DFT results

Formula & Symmetry & Case & Method & Remark & Result & measured \\
\hline
MgPbF$_6$ & R$\bar{3}$ & bismuth on the lead site, 1 in every 4 substituted & TM & - & net spin moment of the cell 1 μB; largest spin moment on one atom 0.250 μB & - \\
CoNiAs(110) surface & F$\bar{4}$3m & d$_{slab}$ = 5.7 Å & r2SCAN & - & density of states within about 0.2 eV of the Fermi level 0.642 states/eV per atom & - \\
Mn3Fe2Co2 & R-3m & (0001) surface, 13.9 Å film & PBEsol & - & mean distance to the nearest neighbour 2.385 Å; distance between the film's outermost nuclei 11.74 Å; shortest distance between two atoms 2.358 Å & - \\
WOI$_3$ & P4$_2$/mnm & neutral interstitial copper, 40-atom cell, μ$_i$ = μ$_i$(pure element) & LDA & doubtful: it includes the strain energy of another functional's geometry & defect formation energy 1.01 eV & - \\
HfSeH$_2$ & R$\bar{3}$m & 2D sheet, 2 monolayers & HSE06+D3 & - & mean electron mass 0.63 electron masses & - \\
YPtPdIn(110) surface & F$\bar{4}$3m & d$_{slab}$ = 7.1 Å & r2SCAN+SOC & - & work function 3.75 eV & - \\
Mg$_5$Ni & P$\bar{6}$2m & cobalt on the nickel site, 1 in every 6 substituted & HSE12 & - & density of states within about 0.4 eV of the Fermi level 0.295 states/eV per atom; spin polarisation near the Fermi level 0.07 %; largest spin moment on one atom 2.104 μB & - \\
CrIr$_8$ & I4/mmm & - & PBEsol & - & volume 13.7 Å³ per atom & - \\
MnFe$_4$Ni(010) surface & Amm2 & d$_{slab}$ = 4.2 Å & HSE06 & - & calculated band gap 0.00 eV & - \\
chalcopyrite cadmium silicon diarsenide & - & tungsten on the cadmium site, 1 in every 8 substituted & r2SCAN & - & substitution energy 3.50 eV & - \\
Cu3Nb2O8 & P-1 & W substituting for Nb, 1 in 4 & HSE06 & not the ground state; doubtful: it includes the strain energy of another functional's geometry & substitution energy 2.52 eV & - \\
Ga$_6$P$_3$As$_2$Sb & Pmm2 & neutral gallium monovacancy (site 3 of 6), 24-atom cell, μ$_i$ = μ$_i$(pure element) & SCAN+rVV10 & doubtful: it includes the strain energy of another functional's geometry & defect formation energy 4.06 eV & - \\
PbSnSe$_2$ & R3m & 2D sheet, 4 monolayers & r2SCAN+rVV10 & - & mean distance to the nearest neighbour 2.827 Å; height between the outermost atoms 29.25 Å; mean spacing of the layers 7.984 Å & - \\
VCoSi & R$\bar{3}$m & neutral interstitial hydrogen, 24-atom cell, μ$_i$ = μ$_i$(pure element) & PBEsol & - & defect formation energy -0.02 eV & - \\
GeSi5C5Sn & Pm & Sb substituting for Sn, 1 in 4 & HSE06 & doubtful: it includes the strain energy of another functional's geometry & substitution energy 1.22 eV & - \\
Mg2Ni3In3 & P63/mcm & neutral Ni-on-Mg antisite, 32-atom cell, from the pure elements & MACE-MPA-0 (machine-learned potential) & - & defect formation energy 0.22 eV & - \\
Al$_2$TeSe$_4$(101) surface & I4/m & d$_{slab}$ = 9.7 Å & HSEsol & - & ionization potential 6.27 eV & - \\
thallium(I) metaphosphate & P2$_1$/c & neutral oxygen monovacancy (site 3 of 3), 40-atom cell, μ$_i$ = μ$_i$(pure element) & LDA & doubtful: it includes the strain energy of another functional's geometry & defect formation energy 3.91 eV & - \\
TaNb5Mo6 & Immm & (001) surface, 20.3 Å film & vdW-DF3-opt1 & - & work function 4.66 eV & - \\
SrPtAl$_6$ & P4/mmm & - & HSEsol+SOC & doubtful & density of states within about 0.4 eV of the Fermi level 0.231 states/eV per atom & - \\
delafossite ScCuO$_2$ & R$\bar{3}$m & - & mBJ & - & calculated widest gap near the Fermi level 2.369 eV; calculated gap between filled and empty levels 2.369 eV & optical gap 3.88 eV (3-layer polytype, powder, UV-vis absorption spectra) \\
Ca$_2$RuZn$_6$(0001) surface & P$\bar{3}$m1 & d$_{slab}$ = 17.4 Å & r2SCAN & - & density of states within about 0.2 eV of the Fermi level 0.458 states/eV per atom & - \\
Tl$_4$InBr$_5$(100) surface & I4/m & d$_{slab}$ = 15.5 Å & HSE06 & - & ionization potential 5.57 eV & - \\
ordered Rb$_{0.5}$K$_{2.5}$P(11$\bar{2}$0) surface & P3m1 & d$_{slab}$ = 5.7 Å & HSE06 & - & calculated smallest direct gap 0.414 eV & - \\
ordered PbS$_{0.2}$Te$_{0.8}$(010) surface & C2/m & d$_{slab}$ = 6.7 Å & rev-vdW-DF2 & doubtful: the gap is so narrow that the bands may be crossed or inverted & calculated smallest direct gap 0.201 eV & - \\
Sr$_3$CaZr$_4$O$_{12}$ & P$\bar{4}$2m & - & r2SCAN & doubtful: the cell and its end members may not have kept one structure & energy of mixing from SrZrO3 and CaZrO3 in the I4/mcm structure 2.696 meV/atom & - \\
ordered In$_{0.4}$Ga$_{0.6}$Sb(100) surface & I$\bar{4}$m2 & d$_{slab}$ = 4.4 Å & PBEsol & - & electron affinity 4.00 eV & - \\
CaC2-type yttrium dicarbide & - & - & r2SCAN-L & - & density of states within about 0.4 eV of the Fermi level 0.266 states/eV per atom & - \\
Au5AgGa2 & I4/mcm & Cu substituting for Ag, 1 in 4 & optPBE-vdW & - & density of states within about 0.4 eV of the Fermi level 0.264 states/eV per atom & - \\
Ti$_5$Mo$_5$Ge$_3$Si$_3$ & Cm & neutral silicon monovacancy (next to 1 Ge, 5 Mo and 3 Ti), 32-atom host supercell & PBEsol+DMFT & - & largest lasting moment of a d shell in the paramagnet 0.129 μB; largest instantaneous moment of a d shell 1.783 μB & - \\
HfZrSn$_2$S$_8$ & I$\bar{4}$m2 & - & LDA & doubtful: it includes the strain energy of another functional's geometry & energy of formation -0.98 eV per atom & - \\
ordered In$_{0.75}$Al$_{0.25}$Sb(11$\bar{2}$0) surface & P3m1 & d$_{slab}$ = 4.5 Å & PBEsol & - & surface energy 0.38 J/m² & - \\